Computed values

[PBEsol+D3] AlAuS2 (space group No. 194): elastic stiffness c13 = 54.93 GPa, elastic stiffness c33 = 373.4 GPa, elastic stiffness c44 = 0.59 GPa, ν (Hill average) = 0.395, longitudinal sound velocity v_l (polycrystalline) = 4.298 km s⁻¹, v_t (polycrystal) = 1.788 km s⁻¹
[DFT (PBEsol)] Al2CuRu (space group No. 123): elastic stiffness c13 = 125.4 GPa, elastic stiffness c33 = 250.5 GPa, elastic stiffness c44 = 108.8 GPa, ν (Hill average) = 0.274, longitudinal sound velocity v_l (polycrystalline) = 6.486 km s⁻¹, v_t (polycrystal) = 3.617 km s⁻¹
[DFT (PBE)] TiSi4C5 (space group No. 119): elastic stiffness c13 = 127.8 GPa, elastic stiffness c33 = 345.7 GPa, elastic stiffness c44 = 91.94 GPa, ν (Hill average) = 0.269, longitudinal sound velocity v_l (polycrystalline) = 10.18 km s⁻¹, v_t (polycrystal) = 5.727 km s⁻¹
[DFT (LDA)] Al4PAsSb2 (space group No. 82): elastic stiffness c13 = 51.85 GPa, elastic stiffness c33 = 99.38 GPa, elastic stiffness c44 = 47.05 GPa, ν (Hill average) = 0.274, Vickers hardness H_V from an empirical formula = 5.445 GPa, longitudinal sound velocity v_l (polycrystalline) = 5.496 km s⁻¹
[rev-vdW-DF2] BaSnO2 (space group P4mm): elastic stiffness c13 = 49.16 GPa, elastic stiffness c33 = 52.56 GPa, elastic stiffness c44 = 36.27 GPa, ν (Hill average) = 0.305
[AM05] InLiSe (space group P4/mmm): elastic stiffness c13 = -2.63 GPa, elastic stiffness c33 = 117.7 GPa, elastic stiffness c44 = 4.49 GPa
[PBE+D3(BJ)] germanium diselenide (space group No. 164): elastic stiffness c13 = 23.85 GPa, elastic stiffness c33 = 27.74 GPa, elastic stiffness c44 = 10.62 GPa, ν (Hill average) = 0.291
[DFT (LDA)] Al2TeSe (space group R3m): elastic stiffness c13 = 11.29 GPa, elastic stiffness c33 = 31.08 GPa, elastic stiffness c44 = 8.11 GPa, ν (Hill average) = 0.256
[DFT (PBEsol)] GaScYN3 (space group No. 156): elastic stiffness c13 = 100.2 GPa, elastic stiffness c33 = 378.5 GPa, elastic stiffness c44 = 80.00 GPa, ν (Hill average) = 0.317, longitudinal sound velocity v_l (polycrystalline) = 7.187 km s⁻¹, v_t (polycrystal) = 3.718 km s⁻¹
[DFT (PBE)] HfTiCN (space group No. 123): elastic stiffness c13 = 109.9 GPa, elastic stiffness c33 = 508.7 GPa, elastic stiffness c44 = 170.2 GPa
[DFT (LDA)] Zn3CdSSe3 (space group No. 160): elastic stiffness c13 = 46.97 GPa, elastic stiffness c33 = 120.7 GPa, elastic stiffness c44 = 22.98 GPa, ν (Hill average) = 0.333, longitudinal sound velocity v_l (polycrystalline) = 4.429 km s⁻¹, v_t (polycrystal) = 2.216 km s⁻¹
[DFT (PBEsol)] chalcopyrite magnesium silicon nitride (space group No. 122): elastic stiffness c13 = 155.2 GPa, elastic stiffness c33 = 193.9 GPa, elastic stiffness c44 = 168.1 GPa, ν (Hill average) = 0.272, longitudinal sound velocity v_l (polycrystalline) = 9.874 km s⁻¹, v_t (polycrystal) = 5.526 km s⁻¹; vs measured: MgSiN2 (Pna21): Poisson's ratio = 0.246 (powder), longitudinal speed of sound = 10.33 km/s (polycrystal), transverse speed of sound = 5.99 km/s (polycrystal)
[DFT (PBEsol)] NbHfCN (space group No. 123): elastic stiffness c13 = 123.3 GPa, elastic stiffness c33 = 615.4 GPa, elastic stiffness c44 = 147.8 GPa
[DFT (PBE)] ZnHgS2 (space group No. 156): elastic stiffness c13 = 39.65 GPa, elastic stiffness c33 = 115.0 GPa, elastic stiffness c44 = 19.30 GPa
[PBE+D3(BJ)] Au2Sr (space group No. 191): elastic stiffness c13 = 34.38 GPa, elastic stiffness c33 = 53.95 GPa, elastic stiffness c44 = 24.41 GPa, ν (Hill average) = 0.343, longitudinal sound velocity v_l (polycrystalline) = 2.833 km s⁻¹, v_t (polycrystal) = 1.386 km s⁻¹
[DFT (PBEsol)] CV2 (space group No. 164): elastic stiffness c13 = 111.1 GPa, elastic stiffness c33 = 468.8 GPa, elastic stiffness c44 = 48.13 GPa, direction-averaged Drude plasma frequency = 2.485 eV, Drude plasma frequency for light polarized in the basal plane = 2.439 eV, c-axis unscreened plasma energy = 2.573 eV
[DFT (PBE)] Al5GaN6 (space group No. 146): elastic stiffness c13 = 93.57 GPa, elastic stiffness c33 = 362.9 GPa, elastic stiffness c44 = 106.6 GPa, ν (Hill average) = 0.243, Vickers hardness H_V from an empirical formula = 17.84 GPa, longitudinal sound velocity v_l (polycrystalline) = 9.712 km s⁻¹
[GFN1-xTB (tight binding)] B2NP (space group No. 160): elastic stiffness c13 = 93.99 GPa, elastic stiffness c33 = 579.8 GPa, elastic stiffness c44 = 161.2 GPa
[PBEsol+D3(BJ)-ATM] In2GaAlO6 (space group P-6m2): elastic stiffness c13 = 140.4 GPa, elastic stiffness c33 = 307.9 GPa, elastic stiffness c44 = 104.1 GPa, ν (Hill average) = 0.314, longitudinal sound velocity v_l (polycrystalline) = 7.006 km s⁻¹, v_t (polycrystal) = 3.650 km s⁻¹
[DFT (PBE)] Li5Cl4Br (space group No. 166): elastic stiffness c13 = 14.19 GPa, elastic stiffness c33 = 62.31 GPa, elastic stiffness c44 = 19.75 GPa, ν (Hill average) = 0.217, longitudinal sound velocity v_l (polycrystalline) = 4.978 km s⁻¹, v_t (polycrystal) = 2.991 km s⁻¹
[DFT (PBEsol)] PbSi5C6 (space group No. 157): elastic stiffness c13 = 57.82 GPa, elastic stiffness c33 = 491.0 GPa, elastic stiffness c44 = 126.4 GPa, ν (Hill average) = 0.189, longitudinal sound velocity v_l (polycrystalline) = 8.906 km s⁻¹, v_t (polycrystal) = 5.514 km s⁻¹
[PBE+D3(BJ)] GaInSe2 (space group No. 186): elastic stiffness c13 = 10.58 GPa, elastic stiffness c33 = 37.45 GPa, elastic stiffness c44 = 8.80 GPa
[r2SCAN+D3(BJ)-ATM] sulfur (space group No. 152): elastic stiffness c13 = 9.65 GPa, elastic stiffness c33 = 127.6 GPa, elastic stiffness c44 = 8.04 GPa, ν (Hill average) = 0.279; vs measured: S (amorphous, glassy): Poisson's ratio = 0.379 (273 K)
[DFT (LDA)] Ga3InSe4 (space group No. 156): elastic stiffness c13 = 18.09 GPa, elastic stiffness c33 = 44.85 GPa, elastic stiffness c44 = 14.67 GPa, ν (Hill average) = 0.259